Computed values

compound; symmetry; system; functional; remark; result; measured
InAl3P4; Amm2; -; PET-OMat-S+D3(BJ) (machine-learned potential); -; volume 21.5 Å³/atom; -
Ge3SSeTe; P3m1; -; PET-OMat-S (machine-learned potential); -; "shear modulus (Hill average) 19.16 GPa; Young's modulus (Hill average) 48.43 GPa; elastic constant C11 78.53 GPa; elastic constant C12 25.05 GPa; elastic constant C13 25.09 GPa; elastic constant C33 32.09 GPa"; -
2H-tin(IV) sulfide; P-3m1, trigonal; -0.5% (0001) biaxial strain; MACE-MPA-0+D3(BJ) (machine-learned potential); -; lowest optical phonon at the zone centre (negative if imaginary) 201.6 cm⁻¹; -
GaAl3P3As; R3m, rhombohedral; -; LDA; -; electron effective mass 0.34 m_e; -
ordered CdSe0.5Te0.5; P3m1, trigonal; -; r²SCAN+D3(BJ); -; calculated smallest direct gap 0.694 eV; -
B13N2; R-3m; at 4 GPa; PET-MAD-S 1.6 (machine-learned potential); -; volume 7.0 Å³/atom; B13N2 (R-3m) at ambient pressure: volume 7.00 Å³/atom (297 K, diffraction)
wurtzite zinc telluride; P63mc, hexagonal; -; PET-OMAD-S (machine-learned potential); -; bulk modulus 48 GPa; ZnTe (F-43m): bulk modulus 50 GPa
ScHf2TaO8; I-4, tetragonal; +1% (001) biaxial strain; HSE06; -; calculated band gap 5.25 eV; -
ordered Sc0.25Al0.75N; Cm, monoclinic; -; SCAN; doubtful; hole mass (harmonic mean over directions) 3.095 m_e; -
NbTi3Si4; Pmmm; -; PBEsol; -; formation energy -0.57 eV/atom; -
ordered W0.5Mo0.5O3; P4mm, tetragonal; -; PBEsol0; -; calculated band gap 1.86 eV; -
ZrWMo2Se2Te6; Pm, monoclinic; -; r²SCAN+rVV10; -; volume 25.7 Å³/atom; -
CoNi3Ge2Si2; Pm; +1.5% biaxial strain in the (001) plane; rev-vdW-DF2; -; density of states within about 0.2 eV of the Fermi level 0.290 states/eV per atom; -
BST 50/50 (BaSrTi2O6); Fm-3m, cubic; [001]–[110] shear strain: +1.12%; rigid-ion Morse (force field); -; "energy relative to the unstrained cell 0.626 meV/atom; shear stress 1.437 GPa"; -
AuAg9InSn; P4mm; +2% uniaxial strain along [001], other dimensions held; PBEsol; -; calculated band gap 0.00 eV; -
MgSnBi2; R3m; -; PET-MAD-S 1.6 (machine-learned potential); -; volume 37.4 Å³/atom; -